Formula & Space group & Case & experiment & Theory & Bulk modulus [GPa] \\
\hline
Ca3PbTe4 & Pm-3m & - & - & PET-OMAD-S (machine-learned potential) & 40 \\
rock-salt tantalum carbide & Fm-3m & at 5 GPa & TaC (Fm-3m) at ambient pressure: bulk modulus = 330 GPa (298 K, isothermal) & DFT (LDA) & 380 \\
Mo3Ni & Pm-3m & - & - & DFT-PBEsol & 264 \\
AlAg & P4/nmm & - & - & DFT-PBEsol & 102 \\
Na3Li3Sb2 & P-6m2 & - & - & PET-OMAD-S (machine-learned potential) & 22 \\
Pb4TeSe3 & Pm-3m & - & - & DFT-PBE & 44 \\
rock-salt magnesium sulfide & - & - & bulk modulus = 78.9 GPa & MACE-MPA-0+D3(BJ) (machine-learned potential) & 87 \\
B2 PdMg & - & - & - & SevenNet-0 (machine-learned potential) & 93 \\
TiNbMoC2 & R3m & - & - & PET-OMat-S (machine-learned potential) & 225 \\
ZrW3Al2C2 & P3m1 & - & - & PET-OMat-S (machine-learned potential) & 179 \\
Ca3Ga3Sn2GeH3 & R3 & - & - & PET-OMAD-S (machine-learned potential) & 48 \\
PbMgSe2 & R-3m & on the lattice of PbCdSe2 & - & DFT-PBEsol & 50 \\
rock-salt potassium fluoride & - & - & bulk modulus = 29.3 GPa (carobbiite, isothermal, static compression) & DFT-PBEsol & 34 \\
La6AlInN2 & Fm-3m & - & - & PET-OMAD-S (machine-learned potential) & 65 \\
RbAgCl2 & P4/mmm & - & - & DFT-PBEsol & 28 \\
Mg2ZnTe3 & I-4m2 & - & - & PET-OMAD-S (machine-learned potential) & 39 \\
AuInO2 & P6_3/mmc & - & - & DFT-PBEsol & 136 \\
AlInP2 & P-4m2 & - & - & DFT-PBE & 71 \\
rock-salt CaO & Fm-3m & - & bulk modulus = 117 GPa (rock salt, 298 K, adiabatic, pulse ultrasonics) & PET-OMAD-S (machine-learned potential) & 110 \\
Al4P3As & R3m & - & - & DFT (LDA) & 86 \\
α-aluminum hydride & - & at 4.5 GPa & AlH3 (R-3c): bulk modulus = 45.3 GPa (powder, synchrotron X-ray diffraction in a diamond anvil cell to about 50 GPa) & DFT (LDA) & 63 \\
TiInN2 & P4/nmm & 2 + 2 superlattice & - & DFT-PBEsol & 211 \\
WCo2Ag & P4/mmm & - & - & MACE-MPA-0 (machine-learned potential) & 209 \\
CaCu5-type YCu5 & - & - & - & PET-OMAD-S (machine-learned potential) & 113 \\
LiBC (lithium borocarbide) & P6_3/mmc & +1% uniaxial strain along [1-100] & - & DFT-PBEsol & 151 \\
NbWC & P4/nmm & - & - & DFT-PBEsol & 295 \\
B3 aluminum antimonide & - & -1.5% uniaxial strain along [110] & unstrained AlSb (F-43m): bulk modulus = 58.17 GPa & DFT-PBEsol & 56 \\
SiGeO4 & I4_1md & - & - & DFT-PBEsol & 259 \\
delafossite copper aluminum oxide & R-3m & at 8 GPa & CuAlO2 (R-3m): bulk modulus = 200 GPa (high-pressure X-ray diffraction) & PET-OMAD-S (machine-learned potential) & 211 \\
CaCdC2O6 & R-3 & - & - & PET-OMAD-S (machine-learned potential) & 90 \\
Heusler ScAu2Al & - & - & - & DFT-PBEsol & 132 \\
rock-salt scandium nitride & Fm-3m & - & bulk modulus = 221 GPa (powder, synchrotron XRD in a diamond anvil cell to 53.9 GPa) & DFT-PBEsol & 214 \\